When cubic perovskite SrNbO3 in Pm-3m ((110) biaxial strain, ε = -0.75%) is calculated with DFT-PBEsol, the electronic DOS in a window of about ±0.2 eV centered on the Fermi energy is 0.232 states/eV per atom, the strain energy per atom is 1.484 meV per atom and the average in-plane stress (tensile positive) is -2.363 GPa. We ran DFT-PBEsol on CaMgSi in Pnma ((001) biaxial strain, ε = -2.25%) and found that its strain energy per atom is 8.682 meV per atom and its average in-plane stress (tensile positive) is -2.785 GPa. When a 2D slab of InGaSe2 is calculated with WC, the electron effective mass m* is 0.15 m0. When HfZr2NbO8 in Pmm2 is calculated with DFT-PBE (remark: doubtful: it includes the strain energy of another functional's geometry), the ΔH_f is -3.30 eV atom⁻¹. When PdNiSi2 in P2_1/m ((001) biaxial strain, ε = +0.75%) is calculated with WC, the electronic DOS in a window of about ±0.4 eV centered on the Fermi energy is 0.291 states/eV per atom. When In3V2As3 in R32 is calculated with DFT-PBE, the electronic DOS in a window of about ±0.2 eV centered on the Fermi energy is 0.482 states/eV per atom, the spin polarization ratio near the Fermi energy is 23.57 % and the maximum site-projected spin moment is 1.848 μB. When CePbIn2O6 in R32 is calculated with DFT-PBE, the volume per atom is 14.4 A^3/atom. When WMoGe2Si2 in P4mm is calculated with DFT-PBE, the electronic DOS in a window of about ±0.2 eV centered on the Fermi energy is 0.159 states/eV per atom. We ran PET-OMat-S (machine-learned potential) on CrB-type VB ((001) biaxial strain, ε = +0.75%) and found that its strain energy per atom is 2.020 meV per atom and its average in-plane stress (tensile positive) is 4.659 GPa. When CaGa2 in P6_3/mmc is calculated with DFT-PBEsol, the ΔH_f is -0.56 eV atom⁻¹. When CaGa2 (P63/mmc) is measured, the formation enthalpy is -116 kJ/mol (give or take 0.05, at 298 K, by liquid-gallium solution calorimetry). When Ba2MnS3 in P-6 is calculated with SevenNet-0 (machine-learned potential) (remark: doubtful: it relaxed to a cell whose proportions differ from the given one's by over 8%), the C44 is 6.71 GPa, the Poisson's ratio (Voigt–Reuss–Hill average) is 0.357, the longitudinal sound velocity v_l (polycrystalline) is 3.385 km s⁻¹, the polycrystalline shear wave velocity is 1.596 km s⁻¹ and the elastic Debye temperature θ_D is 159.5 K. We ran DFT-PBE on LaAlO3 in I4/mcm (+2% [001] uniaxial strain) and found that its calculated E_gap is 3.32 eV. Measurements on unstrained LaAlO3 (perovskite, R-3c) find a band gap of 5.6 eV. When CuTi4AlSe8 in F-43m is calculated with DFT-PBE, the volume per atom is 21.6 A^3/atom. We ran MACE-MPA-0 (machine-learned potential) on tetragonal BaNi2As2 in I4/mmm (-2% [001] uniaxial strain) and found that its strain energy per atom is 1.093 meV per atom and its longitudinal stress in uniaxial tension (+) or compression (−) is -0.878 GPa. We ran DFT-PBEsol on Ga5SbAs6 in Pmm2 (lattice fixed to that of Ga5AlAs6) and found that its electronic DOS in a window of about ±0.4 eV centered on the Fermi energy is 0.239 states/eV per atom. We ran DFT-PBEsol on Ga2PSb in R-3m and found that its electronic DOS in a window of about ±0.2 eV centered on the Fermi energy is 0.421 states/eV per atom and its mean Fermi velocity ⟨v_F⟩ is 9.586 10⁵ m/s. When FeCoPt2 in F-43m is calculated with EAM (force field), the modulus of rigidity (Hill average) is 59.95 GPa, the VRH Young's modulus is 166.8 GPa, the C11 is 296.6 GPa, the C12 is 236.0 GPa, the C44 is 94.41 GPa and the Poisson's ratio (Voigt–Reuss–Hill average) is 0.392. When a sheet of GeInSbTe4 is calculated with PET-MAD-S 1.6 (machine-learned potential), the ΔH_f is -0.19 eV atom⁻¹. We ran PBE+D3(BJ) on WMoS2Se2 in Pm ((001) in-plane biaxial strain of -4.5%, no out-of-plane cell relaxation) and found that its directionally averaged hole effective mass (harmonic mean) is 0.979 m0, its strain energy per atom is 69.34 meV per atom and its average in-plane stress (tensile positive) is -14.59 GPa. We ran PET-OMat-S (machine-learned potential) on Ir3VO8 in Cmmm (remark: without LO-TO splitting) and found that its ω_max(Γ) is 723 cm^-1. We ran DFT-PBEsol on Gd2SiWO8 in I-4 and found that its cell length a is 5.078 Å, its cell parameter along the c axis is 11.04 Å, its calculated density is 7.635 g/cc and its average nearest-neighbor distance is 1.835 Å. We ran GFN1-xTB (tight binding) on InGa3N4 in Cm and found that its modulus of rigidity (Hill average) is 43.46 GPa, its VRH Young's modulus is 112.6 GPa, its Poisson's ratio (Voigt–Reuss–Hill average) is 0.296, its Vickers hardness predicted by an empirical model is 6.562 GPa, its longitudinal sound velocity v_l (polycrystalline) is 5.139 km s⁻¹ and its polycrystalline shear wave velocity is 2.768 km s⁻¹. When Ga2Pb in P-3m1 is calculated with LAK, the volume per atom is 26.1 A^3/atom. We ran DFT-PBE on SiC in P63mc (+1% biaxial strain in the (0001) plane) and found that its calculated minimum direct band gap is 3.071 eV. In the lab, unstrained SiC (3C, F-43m) shows a smallest direct gap of 6.0 eV (298 K).